[GGA-PBEsol] YMn2GeSi (I4mm) (remark: without LO-TO splitting): highest-frequency Γ mode without LO–TO splitting = 394 cm^-1
[HSE] FeSi-type manganese monosilicide (remark: doubtful; without LO-TO splitting): highest-frequency Γ mode without LO–TO splitting = 414 cm^-1; vs measured: highest zone-centre phonon = 450.9 cm⁻¹ (B20 cubic, single crystal, 40 K, inelastic neutron scattering)
[HISS] Co2HfSi2 (I4/mmm), +2% biaxial strain in the (110) plane, other dimensions held (remark: without LO-TO splitting): highest-frequency Γ mode without LO–TO splitting = 498 cm^-1
[HSE] Cu2CdSiSSe3 (Cm) (remark: without LO-TO splitting): highest-frequency Γ mode without LO–TO splitting = 478 cm^-1
[WC] rock-salt titanium carbide (Fm-3m), +2% uniaxial strain along [111] (remark: without LO-TO splitting): highest-frequency Γ mode without LO–TO splitting = 541 cm^-1
[HSE] BAlAs2 (Pmm2), +3% biaxial strain in the (001) plane (remark: without LO-TO splitting): highest-frequency Γ mode without LO–TO splitting = 629 cm^-1
[rVV10] HfSe2 (hafnium diselenide) (P63mc) (remark: without LO-TO splitting): highest-frequency Γ mode without LO–TO splitting = 216 cm^-1
[GGA-PBEsol] Ga2CuLiSe4 (I-42m), +0.5% uniaxial strain along [100] (remark: without LO-TO splitting): highest-frequency Γ mode without LO–TO splitting = 387 cm^-1
[r2SCAN+rVV10] VMoTe4 (P-6m2) (remark: without LO-TO splitting): highest-frequency Γ mode without LO–TO splitting = 306 cm^-1
[GGA-PBEsol] CdK2SiTe4 (I-42m), +3.6% shear strain between [110] and [001] (remark: without LO-TO splitting): highest-frequency Γ mode without LO–TO splitting = 336 cm^-1
[GGA-PBEsol] CdInLa2 (P4/mmm) (remark: without LO-TO splitting): highest-frequency Γ mode without LO–TO splitting = 104 cm^-1
[PET-OMat-S (machine-learned potential)] InNaSeTe (R3m) (remark: without LO-TO splitting): highest-frequency Γ mode without LO–TO splitting = 239 cm^-1
[GGA-PBEsol] Zn3Ni2Y (P6/mmm) (remark: without LO-TO splitting): highest-frequency Γ mode without LO–TO splitting = 289 cm^-1
[PET-OMAD-S (machine-learned potential)] chalcopyrite CuGaSe2 (I-42d), at 0.5 GPa (remark: without LO-TO splitting): highest-frequency Γ mode without LO–TO splitting = 242 cm^-1; vs measured: CuGaSe2 (chalcopyrite, I-42d) at ambient pressure: highest zone-centre phonon = 273 cm⁻¹ (single crystal, E mode, Raman)
[r²SCAN] CdZn5Se6 (P3m1) (remark: without LO-TO splitting): highest-frequency Γ mode without LO–TO splitting = 242 cm^-1
[PBEsol+D3] cubic cadmium telluride (remark: without LO-TO splitting): highest-frequency Γ mode without LO–TO splitting = 158 cm^-1; vs measured: highest zone-centre phonon = 141 cm⁻¹ (Raman scattering)
[r²SCAN] GeSi11 (Pmm2) (remark: without LO-TO splitting): highest-frequency Γ mode without LO–TO splitting = 514 cm^-1
[SevenNet-0 (machine-learned potential)] GaIn2Ag3Te6 (C2) (remark: without LO-TO splitting): highest-frequency Γ mode without LO–TO splitting = 175 cm^-1
[rVV10] orthorhombic tin selenide (Pnma) (remark: without LO-TO splitting): highest-frequency Γ mode without LO–TO splitting = 173 cm^-1
[GGA-PBEsol] Rb3At2IBr3Cl3 (Cm) (remark: without LO-TO splitting): highest-frequency Γ mode without LO–TO splitting = 236 cm^-1
[PET-OMat-S (machine-learned potential)] ScLiSSe (P3m1) (remark: without LO-TO splitting): highest-frequency Γ mode without LO–TO splitting = 379 cm^-1
[r2SCAN+D3(BJ)-ATM] Zn3BeS4 (P-43m) (remark: without LO-TO splitting): highest-frequency Γ mode without LO–TO splitting = 499 cm^-1
[GGA-PBEsol] HfSc2MgN4 (P2/m), +3% uniaxial strain along [100], other dimensions held (remark: without LO-TO splitting): highest-frequency Γ mode without LO–TO splitting = 647 cm^-1
[GGA-PBEsol] SnLi2K2Te4 (C222) (remark: without LO-TO splitting): highest-frequency Γ mode without LO–TO splitting = 328 cm^-1
[HSE06+D3] YPSe4 (P-1) (remark: without LO-TO splitting): highest-frequency Γ mode without LO–TO splitting = 487 cm^-1
[r²SCAN] CaB2Se4 (Cccm) (remark: without LO-TO splitting): highest-frequency Γ mode without LO–TO splitting = 723 cm^-1
[r²SCAN] AuRbCsSb (P21/m) (remark: without LO-TO splitting): highest-frequency Γ mode without LO–TO splitting = 174 cm^-1
[PET-OMat-S+D3(BJ) (machine-learned potential)] AsNS2F6 (C2/m), at 1.5 GPa (remark: without LO-TO splitting): highest-frequency Γ mode without LO–TO splitting = 1517 cm^-1
[r²SCAN] GeSi7C2 (R3m), at 6 GPa (remark: without LO-TO splitting): highest-frequency Γ mode without LO–TO splitting = 791 cm^-1
[GGA-PBEsol] Al5AsSb4 (R3m), +2% uniaxial strain along [1-100] (remark: without LO-TO splitting): highest-frequency Γ mode without LO–TO splitting = 351 cm^-1
[SevenNet-0 (machine-learned potential)] Sn3SiGe4 (Amm2) (remark: without LO-TO splitting): highest-frequency Γ mode without LO–TO splitting = 314 cm^-1
[HSE] Y4NS3 (Cmmm) (remark: without LO-TO splitting): highest-frequency Γ mode without LO–TO splitting = 351 cm^-1